First-principles data

formula; space group; case; experiment; functional; remark; result
Zr2TiGeO8; Cm; +1% biaxial strain in the (100) plane; -; DFT-PBEsol; -; average electron effective mass 1.44 m_e
α-LiAlO2; R-3m; +0.75% biaxial strain in the (0001) plane; unstrained LiAlO2 (P41212): volume = 10.43 Å³/atom (345 K, diffraction); rigid-ion Morse (force field); -; cell volume per atom 8.0 Å³/atom
SnSi2C3; I-4m2; -; -; DFT (LDA); -; cell volume per atom 11.6 Å³/atom
CrNbF6; I4/mmm; -; -; DFT-PBE; -; calculated band gap Eg 0.28 eV
AgCu3Br4; P-43m; (001)-plane biaxial strain: +2%, cell clamped out of plane; -; DFT-PBE; -; "total energy per atom referenced to zero strain 4.636 meV per atom; mean in-plane stress σ∥ (positive = tensile) 1.449 GPa"
hexagonal GaInO3; P63/mmc; -; GaInO3 (β-Ga2O3 type, C2/m): band gap = 3.3 eV (approximate); GW (G₀W₀@PBEsol); -; calculated band gap Eg 2.93 eV
Ga3InN2Sb2; Cm; -; -; MACE-MPA-0 (machine-learned potential); without LO-TO splitting; highest phonon wavenumber at q = 0 (without LO–TO splitting) 434 cm-1
HgMnTe2; R3m; -; -; DFT-PBE; "not the ground state; doubtful: it includes the strain energy of another functional's geometry"; formation energy per atom -0.11 eV per atom
Pt2Ni2GeSi3; Pm; -; -; DFT-PBE; -; density of electronic states g(E) within roughly 0.2 eV on either side of the Fermi level 0.275 states/eV per atom
Al4Se3S; P3m1; (0001)-plane biaxial strain: +2.4%, cell clamped out of plane; -; r2SCAN+D3(BJ); -; calculated smallest valence-to-conduction band gap at the same k-point 2.303 eV
BaPbZr2O6; Amm2; -; -; DFT-PBEsol; -; calculated smallest valence-to-conduction band gap at the same k-point 3.280 eV
SnMoS4; Cmmm; -; -; LAK; -; density of electronic states g(E) within roughly 0.2 eV on either side of the Fermi level 0.428 states/eV per atom
PdSi; Fm-3m; -; -; DFT-PBE; -; "density of electronic states g(E) within roughly 0.2 eV on either side of the Fermi level 0.540 states/eV per atom; mean Fermi speed 9.344 10⁵ m/s; relative energy vs. the P213 polymorph 263.9 meV per atom"
MoTi; C2/m; +0.75% [001] uniaxial strain; -; EAM (force field); -; cell volume per atom 16.5 Å³/atom
PdCo2; P-3m1; -0.75% [0001] uniaxial strain; -; DFT (LDA); -; calculated band gap Eg 0.00 eV
Ta2CdO6; P42/mnm; -; -; SevenNet-l3i5 (machine-learned potential); -; "C44 53.07 GPa; polycrystalline Poisson's ratio ν (Hill average) 0.332; vL (polycrystal) 5.813 km/s; polycrystalline shear wave velocity 2.915 km/s; Debye temperature from elastic constants 416.0 K"